First-principles data

r2SCAN meta-GGA gives ZrW2O8 (C2/c) a bulk modulus K of 99 GPa. In the lab, ZrW2O8 (alpha, cubic, P213) shows a bulk modulus of 75.5 GPa (single crystal, 300 K, pulse-echo ultrasound).
Boltzmann equation in r2SCAN gives double perovskite Sr2CaTeO6 a coherence fraction κC/(κP + κC) at 300 K from r2SCAN BTE calculations of 11.09 %, an anisotropy factor κ_lat(max)/κ_lat(min) at T = 300 K from the BTE with the r2SCAN meta-GGA of 1.17, a smallest principal value of the lattice thermal conductivity tensor at 300 K from the Boltzmann transport equation with r²SCAN of 2.50 W m⁻¹ K⁻¹, an average frequency-normalised phonon broadening at 300 K at the r2SCAN level of 2.5 % and a r2SCAN BTE lattice thermal conductivity at 300 K, averaged over x, y and z of 2.69 W m⁻¹ K⁻¹.
DD-RSH-CAM with spin-orbit coupling gives Li2GeS3 (Cc) a calculated E_gap of 4.60 eV.
r2SCAN+DMFT at 600 K with no U on the anions, paramagnetic, from the conductivity under 0.5 eV gives Na3Ti8O16 (Pm) a DMFT plasma frequency from the optical conductivity below 0.5 eV of 1.46 eV.
r2SCANh gives CaV2O6 (C2/m) a static dielectric constant κ of 10.7. In experiments on it, the static permittivity is 10.2 (monoclinic, ceramic, microwave frequency, 95.5% dense).
DFT (PBEsol) predicts that BaV3O8 (P2_1/m) (temperature: 300, grain: 50) (remark: without scattering by spins) has a phonon thermal conductivity κph in the best heat-conducting direction at 300 K (Boltzmann transport, PBEsol functional) of 1.93 W m⁻¹ K⁻¹, a directionally averaged isotopically pure lattice thermal conductivity κ_lat at 300 K from the Boltzmann transport equation with the PBEsol functional of 1.29 W m⁻¹ K⁻¹, a κL along a at 300 K (PBEsol, phonon BTE) of 1.09 W m⁻¹ K⁻¹, a PBEsol phonon thermal conductivity in the b direction at 300 K from Boltzmann transport theory of 1.93 W m⁻¹ K⁻¹ and a lattice thermal conductivity κl parallel to c at T = 300 K from Boltzmann transport calculations with the PBEsol functional of 0.86 W m⁻¹ K⁻¹.
a fit to the RPA's screening (on r2SCAN's bands) predicts that CdAlSbTe (R3m) has an inverse screening length of 1.13 Å⁻¹.
r2SCAN+rVV10 predicts that Cs2Sn2O3 (Pnma) has a theoretical density of 4.99 g/cm^3, a formation energy with respect to competing phases of -51 meV atom⁻¹ and an E_coh of 4.06 eV per atom. Measurements on it find a density of 4.84 g/cm³ (orthorhombic).
HSE06 hybrid DFT predicts that orthorhombic perovskite NaTaO3 (Pnma) has an E_f of -2.74 eV per atom. In experiments on it, the formation enthalpy is -1378 kJ/mol (orthorhombic perovskite, powder, 298 K, oxide melt solution calorimetry with thermochemical cycle).
r2SCAN meta-GGA gives SrLaMnSbO6 (Pc) a largest site-resolved magnetic moment of 4.14 Bohr magnetons, a magnetic polarization J of 0.00 T and a min(E_non-FM) − EFM of -24 meV per magnetic atom.
HSE06 hybrid DFT gives CuIn2AsTe2 (I-4m2) (temperature: 300) a lattice thermal conductivity (LTC) along the highest-LTC direction, HSE06-BTE, 300 K of 9.15 W m⁻¹ K⁻¹, an isotropic average of κl at 300 K in the absence of isotopic disorder (HSE06 Boltzmann transport calculation) of 8.16 W m⁻¹ K⁻¹, a four-phonon scattering fraction for heat-carrying phonons at 300 K (BTE, HSE06) of 16.0 %, a phonon mean free path at 50% cumulative lattice thermal conductivity at 300 K (BTE, HSE06) of 101.6 nm, a κ_lat (a axis, 300 K, HSE06 BTE) of 9.15 W m⁻¹ K⁻¹ and a b-axis lattice thermal conductivity at 300 K (HSE06, phonon BTE) of 9.15 W m⁻¹ K⁻¹.
r2SCAN meta-GGA gives Th4BS3 (Cmmm) a calculated E_gap of 0.00 eV.